DFT results

| crystal | symmetry | system | theory | remark | result | measured |
|---|---|---|---|---|---|---|
| Co2Pt2Cu3 intermetallic | C2/m | biaxially strained by +1.5% in the (001) plane | HSE06 hybrid DFT | - | computed band-gap energy 0.00 eV | - |
| CoPd4In5 intermetallic | P4/mmm | - | PBEsol+SOC | - | total magnetic moment per atom 0.05 Bohr magnetons per atom | - |
| WGeO4 | Pnna | biaxially strained by -1% in the (001) plane | r2SCAN meta-GGA | - | hole effective mass mh* harmonically averaged over directions 3.277 m_e; E(ε) − E(0) 1.835 meV/atom; direction-averaged in-plane stress σip (positive for tension) -1.989 GPa | - |
| AlB2N2As | P3m1 | - | PET-MAD-S 1.6 (machine-learned potential) | without LO-TO splitting | top zone-centre optical mode 967 1/cm | - |
| ZnGeP2 | R3m | - | DFT (PBEsol) | - | volume per atom 19.9 Å³ per atom | ZnGeP2 (I-42d): volume 20.05 Å³/atom (diffraction) |
| Mo3Se4Te2 | P3m1 | at 2 GPa | HSE06+D3 | - | computed direct gap Eg,dir 1.230 eV | - |
| rhodium lithium gallium germanide Rh4LiGaGe2 | P4/mmm | - | LDA (VWN) | - | density of electronic states g(E) within roughly 0.2 eV on either side of the Fermi level 0.431 states/eV per atom | - |
| Mo3Se2S2 | C2/m | cell parameters taken from Bi3Se2S2 | r2SCAN meta-GGA | - | mean nearest-neighbor separation 2.624 Å; ⟨d⟩ from the Mo site to its 6 NNs 2.898 Å | - |
| Al2SiO5 | Cmcm | - | DFT-LDA | - | volume per atom 9.1 Å³ per atom | Al2SiO5 (P-1): volume 9.19 Å³/atom (diffraction) |
| cobalt gold indium antimonide Co2Au2InSb | P-6m2 | - | DFT (PBEsol) | - | total magnetic moment per atom 0.16 Bohr magnetons per atom | - |
| TiCrIr6 | P-6m2 | - | HSE06 hybrid DFT | - | computed band-gap energy 0.00 eV | - |
| Cr4TlGa | P4/nmm | - | r2SCAN meta-GGA | doubtful | near-EF spin polarization -1.58 %; largest local spin magnetic moment μ_spin 3.246 μ_B | - |
| tantalum boride Ta3B2 | P4/mbm | uniaxially strained by +1.5% along [100] | r²SCAN-L | - | density of electronic states g(E) within roughly 0.2 eV on either side of the Fermi level 0.261 states/eV per atom | - |
| Hf4CoGa3 intermetallic | Pmm2 | - | BEEF-vdW | doubtful: it includes the strain energy of another functional's geometry | formation energy per atom -0.42 eV/atom | - |
| Y4PtGa3 intermetallic | Imm2 | external pressure of 1 GPa | r2SCAN meta-GGA | - | volume per atom 23.2 Å³ per atom | - |
| ε-Ag3Sn | - | - | r²SCAN-L | - | computed band-gap energy 0.00 eV | band gap 0 eV (a metal, no gap) |
| Ca2Pd3Ga intermetallic | R-3m | - | r²SCAN+rVV10 | - | formation energy per atom -0.80 eV/atom | - |
| Sc5Ge3 | P63/mcm | +0.8% uniaxial strain along [1-100] | DFT (PBEsol) | - | density of electronic states g(E) within roughly 0.4 eV on either side of the Fermi level 0.678 states/eV per atom; E(ε) − E(0) 0.742 meV/atom; uniaxial stress (tension positive) 1.498 GPa | - |
| Co4Pt5Cu intermetallic | P4/mmm | +3% biaxial (001) strain at constant perpendicular cell length | GAM | - | total magnetic moment per atom 1.04 Bohr magnetons per atom | - |
| SbNi2GaO6 | R3 | - | r2SCAN meta-GGA | - | elastic constant C33 303.8 GPa; elastic constant C44 94.15 GPa; largest local spin magnetic moment μ_spin 1.644 μ_B; Poisson's ratio (Hill) 0.301; isotropic aggregate VP 7.085 km s⁻¹; transverse elastic wave velocity in the polycrystal 3.778 km s⁻¹ | - |
| Co2Pt3Ni2 intermetallic | I4mm | - | r2SCAN meta-GGA | - | unit cell dimension a 2.669 Å; lattice parameter c 25.30 Å; density ρ 15.13 g/cc; mean nearest-neighbor separation 2.557 Å; shortest Co nearest-neighbour distance 2.472 Å; maximum first-shell bond length around cobalt 2.669 Å | - |
| scandium carbide Sc4C3 | I-43d | biaxially strained by -1.6% in the (110) plane | SevenNet-l3i5 (machine-learned potential) | - | volume per atom 13.2 Å³ per atom | - |
| ZrTiTa12W2 intermetallic | Fm-3 | uniaxially strained by +3% along [110] | CHGNet 0.3.0 (machine-learned potential) | - | E(ε) − E(0) 3.833 meV/atom; uniaxial stress (tension positive) 2.221 GPa | - |
| Sc3VIr4 intermetallic | R-3m | - | r2SCAN meta-GGA | - | density of electronic states g(E) within roughly 0.2 eV on either side of the Fermi level 0.392 states/eV per atom; near-EF spin polarization 66.99 %; largest local spin magnetic moment μ_spin 1.776 μ_B | - |